{"compound": "NbCoSi", "space_group": "F-43m", "method": "DFT (LDA)", "shear modulus (Hill average) [GPa]": 119.4, "Young's modulus (Hill average) [GPa]": 303.3, "elastic constant C11 [GPa]": 382.1, "elastic constant C12 [GPa]": 139.3, "elastic constant C44 [GPa]": 118.0, "Poisson's ratio (Hill average)": 0.270}
{"compound": "MnNiN", "space_group": "P2/m", "system": "1 + 1 superlattice", "method": "SevenNet-0 (machine-learned potential)", "shear modulus (Hill average) [GPa]": 41.19, "Young's modulus (Hill average) [GPa]": 114.6, "highest zone-centre vibration of the computed cell [cm⁻¹]": 521.4, "Poisson's ratio (Hill average)": 0.391, "longitudinal speed of sound in a polycrystal [km/s]": 5.606, "transverse speed of sound in a polycrystal [km/s]": 2.372}
{"compound": "SrNiAu2", "space_group": "R3m", "method": "PET-OMat-S (machine-learned potential)", "shear modulus (Hill average) [GPa]": 20.29, "Young's modulus (Hill average) [GPa]": 54.35, "elastic constant C11 [GPa]": 108.2, "elastic constant C12 [GPa]": 52.58, "elastic constant C13 [GPa]": 34.61, "elastic constant C33 [GPa]": 68.72}
{"compound": "TaTiW2", "space_group": "Pmmm", "system": "superlattice period 3 + 3", "method": "EAM (force field)", "shear modulus (Hill average) [GPa]": 101.2, "Young's modulus (Hill average) [GPa]": 265.4, "Poisson's ratio (Hill average)": 0.311, "longitudinal speed of sound in a polycrystal [km/s]": 4.988, "transverse speed of sound in a polycrystal [km/s]": 2.612, "elastic Debye temperature [K]": 340.4}
{"compound": "Li2TaNbFe2Sn2", "space_group": "Pmn21", "system": "2 + 2 superlattice", "method": "MACE-MPA-0 (machine-learned potential)", "shear modulus (Hill average) [GPa]": 88.08, "Young's modulus (Hill average) [GPa]": 226.5, "Poisson's ratio (Hill average)": 0.286, "longitudinal speed of sound in a polycrystal [km/s]": 5.608, "transverse speed of sound in a polycrystal [km/s]": 3.071, "elastic Debye temperature [K]": 421.4}
{"compound": "Ta2Cu3Ni3", "space_group": "P-6m2", "method": "EAM (force field)", "shear modulus (Hill average) [GPa]": 72.09, "Young's modulus (Hill average) [GPa]": 193.3, "elastic constant C11 [GPa]": 321.8, "elastic constant C12 [GPa]": 165.2, "elastic constant C13 [GPa]": 125.4, "elastic constant C33 [GPa]": 341.4}
{"compound": "Zr4Co4NiPd", "space_group": "Pmmn", "system": "superlattice period 2 + 2", "method": "PET-OMat-S (machine-learned potential)", "shear modulus (Hill average) [GPa]": 34.33, "Young's modulus (Hill average) [GPa]": 95.82, "Poisson's ratio (Hill average)": 0.396, "longitudinal speed of sound in a polycrystal [km/s]": 4.944, "transverse speed of sound in a polycrystal [km/s]": 2.054, "elastic Debye temperature [K]": 276.7}
{"compound": "ZrTiPd4", "space_group": "Cmmm", "method": "MACE-MPA-0 (machine-learned potential)", "shear modulus (Hill average) [GPa]": 40.15, "Young's modulus (Hill average) [GPa]": 110.3, "highest zone-centre vibration of the computed cell [cm⁻¹]": 206.2, "Poisson's ratio (Hill average)": 0.374, "longitudinal speed of sound in a polycrystal [km/s]": 4.616, "transverse speed of sound in a polycrystal [km/s]": 2.071}
{"compound": "MgNd2CoCd", "space_group": "P4/mmm", "method": "PET-OMat-S (machine-learned potential)", "shear modulus (Hill average) [GPa]": 15.80, "Young's modulus (Hill average) [GPa]": 42.36, "elastic constant C11 [GPa]": 81.89, "elastic constant C12 [GPa]": 31.35, "elastic constant C13 [GPa]": 21.97, "elastic constant C33 [GPa]": 84.11}
{"compound": "NaScS2", "space_group": "P3m1", "method": "MACE-MPA-0 (machine-learned potential)", "shear modulus (Hill average) [GPa]": 27.45, "Young's modulus (Hill average) [GPa]": 69.05, "elastic constant C11 [GPa]": 105.1, "elastic constant C12 [GPa]": 28.78, "elastic constant C13 [GPa]": 20.05, "elastic constant C33 [GPa]": 83.94}
{"compound": "Ti2Cu3Ag3", "space_group": "Pmm2", "system": "superlattice period 1 + 1", "method": "PET-MAD-S 1.6 (machine-learned potential)", "shear modulus (Hill average) [GPa]": 45.11, "Young's modulus (Hill average) [GPa]": 120.1, "highest zone-centre vibration of the computed cell [cm⁻¹]": 264.9, "Poisson's ratio (Hill average)": 0.331, "longitudinal speed of sound in a polycrystal [km/s]": 4.584, "transverse speed of sound in a polycrystal [km/s]": 2.305}
{"compound": "Hf2As", "space_group": "I4/mmm", "method": "PET-OMAD-S (machine-learned potential)", "shear modulus (Hill average) [GPa]": 42.65, "Young's modulus (Hill average) [GPa]": 115.2, "elastic constant C11 [GPa]": 165.2, "elastic constant C12 [GPa]": 123.7, "elastic constant C13 [GPa]": 85.29, "elastic constant C33 [GPa]": 243.8}
{"compound": "Hg2SnGeAs2P2", "space_group": "C2", "system": "superlattice period 1 + 1", "method": "MACE-MPA-0 (machine-learned potential)", "shear modulus (Hill average) [GPa]": 12.91, "Young's modulus (Hill average) [GPa]": 35.95, "highest zone-centre vibration of the computed cell [cm⁻¹]": 301.1, "Poisson's ratio (Hill average)": 0.392, "longitudinal speed of sound in a polycrystal [km/s]": 3.365, "transverse speed of sound in a polycrystal [km/s]": 1.420}
{"compound": "cubic perovskite YAlO3", "space_group": "Pm-3m", "method": "SevenNet-l3i5 (machine-learned potential)", "shear modulus (Hill average) [GPa]": 122.9, "Young's modulus (Hill average) [GPa]": 305.8, "elastic constant C11 [GPa]": 336.1, "elastic constant C12 [GPa]": 130.9, "elastic constant C44 [GPa]": 138.6, "highest zone-centre vibration of the computed cell [cm⁻¹]": 726.0}
{"compound": "Na2SrCaSb2", "space_group": "P-4m2", "system": "1 + 1 superlattice", "method": "PET-MAD-S 1.6 (machine-learned potential)", "shear modulus (Hill average) [GPa]": 16.49, "Young's modulus (Hill average) [GPa]": 41.20, "Poisson's ratio (Hill average)": 0.249, "longitudinal speed of sound in a polycrystal [km/s]": 3.862, "transverse speed of sound in a polycrystal [km/s]": 2.232, "elastic Debye temperature [K]": 225.8}
{"compound": "PdAuIn3", "space_group": "P2/m", "system": "superlattice period 1 + 1", "method": "PET-OMat-S (machine-learned potential)", "shear modulus (Hill average) [GPa]": 19.51, "Young's modulus (Hill average) [GPa]": 53.48, "Poisson's ratio (Hill average)": 0.370, "longitudinal speed of sound in a polycrystal [km/s]": 3.114, "transverse speed of sound in a polycrystal [km/s]": 1.412, "elastic Debye temperature [K]": 169.2}
{"compound": "Mg2Au4AlGa", "space_group": "P-6m2", "system": "superlattice period 2 + 2", "method": "PET-OMAD-S (machine-learned potential)", "shear modulus (Hill average) [GPa]": 39.51, "Young's modulus (Hill average) [GPa]": 105.1, "Poisson's ratio (Hill average)": 0.330, "longitudinal speed of sound in a polycrystal [km/s]": 3.771, "transverse speed of sound in a polycrystal [km/s]": 1.900, "elastic Debye temperature [K]": 243.4}
{"compound": "TiFeIrAl", "space_group": "F-43m", "method": "PET-OMat-S (machine-learned potential)", "shear modulus (Hill average) [GPa]": 115.5, "Young's modulus (Hill average) [GPa]": 291.6, "elastic constant C11 [GPa]": 356.7, "elastic constant C12 [GPa]": 128.3, "elastic constant C44 [GPa]": 116.4, "highest zone-centre vibration of the computed cell [cm⁻¹]": 330.1}
{"compound": "IrSiP", "space_group": "Pmn2_1", "method": "DFT-PBEsol", "shear modulus (Hill average) [GPa]": 125.0, "Young's modulus (Hill average) [GPa]": 312.1, "highest zone-centre vibration of the computed cell [cm⁻¹]": 502.9, "Poisson's ratio (Hill average)": 0.248, "longitudinal speed of sound in a polycrystal [km/s]": 6.340, "transverse speed of sound in a polycrystal [km/s]": 3.671}
{"compound": "TiVB2", "space_group": "P21/m", "system": "4 + 4 superlattice", "method": "PET-MAD-S 1.6 (machine-learned potential)", "shear modulus (Hill average) [GPa]": 185.8, "Young's modulus (Hill average) [GPa]": 423.5, "Poisson's ratio (Hill average)": 0.140, "longitudinal speed of sound in a polycrystal [km/s]": 9.328, "transverse speed of sound in a polycrystal [km/s]": 6.037, "elastic Debye temperature [K]": 921.3}
{"compound": "HfFeIrAl", "space_group": "F-43m", "method": "PET-OMat-S (machine-learned potential)", "shear modulus (Hill average) [GPa]": 100.2, "Young's modulus (Hill average) [GPa]": 256.6, "elastic constant C11 [GPa]": 340.2, "elastic constant C12 [GPa]": 121.9, "elastic constant C44 [GPa]": 94.65, "highest zone-centre vibration of the computed cell [cm⁻¹]": 281.8}
{"compound": "ruthenium dinitride", "space_group": "Pnnm", "method": "PET-OMat-S (machine-learned potential)", "shear modulus (Hill average) [GPa]": 155.3, "Young's modulus (Hill average) [GPa]": 391.5, "Poisson's ratio (Hill average)": 0.261, "longitudinal speed of sound in a polycrystal [km/s]": 7.823, "transverse speed of sound in a polycrystal [km/s]": 4.452, "elastic Debye temperature [K]": 705.2}
{"compound": "La2AuZnGe2", "space_group": "P-6m2", "method": "PET-MAD-S 1.6 (machine-learned potential)", "shear modulus (Hill average) [GPa]": 40.37, "Young's modulus (Hill average) [GPa]": 101.5, "elastic constant C11 [GPa]": 140.3, "elastic constant C12 [GPa]": 52.07, "elastic constant C13 [GPa]": 40.44, "elastic constant C33 [GPa]": 94.52}
{"compound": "wurtzite gallium arsenide", "method": "GFN1-xTB (tight binding)", "shear modulus (Hill average) [GPa]": 28.91, "Young's modulus (Hill average) [GPa]": 73.67, "elastic constant C11 [GPa]": 96.62, "elastic constant C12 [GPa]": 36.66, "elastic constant C13 [GPa]": 26.48, "elastic constant C33 [GPa]": 117.3, "observed": "GaAs (F-43m): shear modulus 46.6 GPa, Young's modulus 116 GPa"}